First-principles data

| compound | space group | experiment | theory | volume [Å3/atom] |
|---|---|---|---|---|
| KNbN2 | I-42d | - | PBE | 18.8 |
| norsethite barium magnesium carbonate | R-3c | BaMg(CO3)2 (R32): volume = 12.21 Å³/atom (diffraction) | r2SCAN | 12.2 |
| elpasolite Cs2NaLuF6 | - | - | r2SCAN | 18.0 |
| KNbCl3 | P63/mmc | - | r2SCAN | 25.9 |
| La2BrCl2 | C2/m | - | r²SCAN+rVV10 | 31.3 |
| vanadium(III) oxybromide (VOBr) | Pmmn | volume = 17.92 Å³/atom (diffraction) | r²SCAN+U+rVV10 | 18.0 |
| PrMg2PdSb | I4/mmm | - | r2SCAN | 22.8 |
| Bi2NiMnO6 | P21/c | - | r²SCAN+U | 11.6 |
| NaCuTeF | P4/nmm | - | r2SCAN | 20.5 |
| SrAlSbTe4 | P21 | - | r2SCAN | 35.3 |
| FeAuF6 | Fm-3m | - | r²SCAN+U | 16.1 |
| SrMgTiO4 | P21/m | - | r2SCAN | 12.9 |
| Heusler CeCu2In | - | volume = 19.57 Å³/atom (diffraction) | PBE | 19.3 |
| Eu2CdBi2 | Cmc21 | - | r²SCAN+rVV10 | 32.4 |
| MnSO4 | Pnma | MnSO4 (Cmcm): volume = 12.09 Å³/atom (diffraction) | r²SCAN+U | 12.7 |
| NbSi2CN3 | P3m1 | - | r²SCAN+rVV10 | 10.8 |